When HfZrCl8 (P2) is calculated with DFT-LDA (remark: doubtful), the mh* (harmonic average over directions) is 1.387 mₑ.
When a 2D form of hexagonal boron nitride (P-6m2, No. 187) (layer count 1) is calculated with r2SCAN meta-GGA, the mh* (harmonic average over directions) is 0.653 mₑ.
We ran r2SCAN meta-GGA on monoclinic MoHfN2O2 (C2/m, No. 12) and found that its mh* (harmonic average over directions) is 1.751 mₑ.
When monoclinic PtSn3Se4S4 (C2/m, No. 12) is calculated with DFT (PBEsol) (remark: doubtful: the gap is so narrow that the bands may be inverted), the mh* (harmonic average over directions) is 0.754 mₑ.
When a 2D form of orthorhombic germanium monosulfide (Pnma, No. 62) (layer count 1) is calculated with rev-vdW-DF2 (remark: doubtful), the mh* (harmonic average over directions) is 0.768 mₑ.
We ran r2SCAN+D3(BJ) on a 2D form of monoclinic Hf2SSe3 (Pm, No. 6) (layer count 1) and found that its mh* (harmonic average over directions) is 0.207 mₑ.
When monoclinic GaScO3 (C2/m, No. 12) is calculated with DFT (PBE) (remark: doubtful), the mh* (harmonic average over directions) is 1.458 mₑ.
When a 2D form of orthorhombic MoWTe4 (Pmma, No. 51) (2L) is calculated with rSCAN, the mh* (harmonic average over directions) is 0.531 mₑ.
When a 2D form of delta-gallium selenide (2L) is calculated with PBE+D3(BJ), the mh* (harmonic average over directions) is 2.064 mₑ.
We ran DFT-LDA on a 2D form of rhombohedral indium monoselenide (R3m, No. 160) (3L) and found that its mh* (harmonic average over directions) is 1.442 mₑ.
When 1T-SnSe2 (P-3m1) is calculated with PBE+D3(BJ), the mh* (harmonic average over directions) is 0.504 mₑ.
We ran PBE+D3(BJ) on a sheet of Sb2SeTe2 (Pm) (2 layers) (remark: doubtful) and found that its mh* (harmonic average over directions) is 0.226 mₑ.
When H2NiO2 (P-3m1) is measured, the ordered moment is 2 μB (beta, brucite type, powder, for Ni, neutron diffraction). When β-H2NiO2 is calculated with DFT-LDA, the mh* (harmonic average over directions) is 1.276 mₑ and the largest local magnetic moment (spin contribution) is 1.573 μB.
When Zn5SeTe4 (R3m) is calculated with DFT (PBEsol), the mh* (harmonic average over directions) is 0.189 mₑ.
When orthorhombic Sb2S2BrI (Pmn21, No. 31) is calculated with PBEsol+D3 (remark: doubtful), the mh* (harmonic average over directions) is 1.516 mₑ.
When monoclinic PtHfS4 (P2/m, No. 10) is calculated with PBE+D3(BJ) (remark: doubtful: the cell's symmetry or starting geometry may have kept it from a lower structure), the mh* (harmonic average over directions) is 0.571 mₑ.